DFT results

- MnGaS2I (space group P2/m), lattice parameters set to MnGaSe2I values: PBE+U net magnetic moment 0.00 μB per atom
- bismuth ruthenium iron oxide (Bi2RuFeO6) (space group P4/mmm), at a pressure of 8 GPa: HSEsol largest spin moment on one atom 3.939 μB
- hexagonal vanadium diboride, ε_biax = -1% in the (0001) plane: PBE lowest optical phonon at the zone centre (negative if imaginary) 477.5 cm⁻¹
- iron cobalt boride (FeCoB) (space group Ima2), ε_biax = -1% in the (001) plane: PET-OMat-S (machine-learned potential) volume 8.8 Å³ per atom
- intermetallic Fe2Pt3Ni3 (space group C2/m), ε_biax = -1% in the (001) plane: PBE longest distance from Pt to its first shell of neighbours 2.746 Å, strain normal to the (001) plane 0.821 %
- lead zinc telluride (PbZnTe2) (space group I4/mcm): CHGNet 0.3.0 (machine-learned potential) volume 29.9 Å³ per atom
- InGaSnO5 (space group P2/m): SevenNet-l3i5 (machine-learned potential) volume 13.4 Å³ per atom
- Ga2AlB3P6 (space group P3m1): WC density of states within about 0.4 eV of the Fermi level 0.270 states/eV per atom
- Ga3NPAs (space group P3m1), -1.2% biaxial strain in the (11-20) plane: PBE volume 18.4 Å³ per atom
- chalcopyrite MgSnP2: PBEsol formation energy -0.30 eV per atom
- manganese nickel fluoride (MnNiF4) (space group Cmmm): PBEsol (remark: without LO-TO splitting) highest zone-center phonon frequency 440 cm⁻¹
- Cr4OSe3Cl4 (space group Pmm2), lattice parameters set to Cr4OS3Cl4 values: HSEsol calculated band gap 0.00 eV
- iron triantimonide skutterudite, uniaxially strained by -1.6% along [111]: MACE-MPA-0 (machine-learned potential) volume 23.7 Å³ per atom
- Fe2Co2Pd (space group R3m): PBEsol (remark: doubtful: two programs disagree under PBEsol) net magnetic moment 1.78 μB per atom
- hafnium zirconium tin oxide (HfZr2SnO8) (space group Amm2): LDA (remark: doubtful: it includes the strain energy of another functional's geometry) formation energy -3.40 eV per atom
- AlN (space group Fm-3m): WC volume 8.4 Å³ per atom [lab value: AlN (P63mc): volume 10.43 Å³/atom (diffraction)]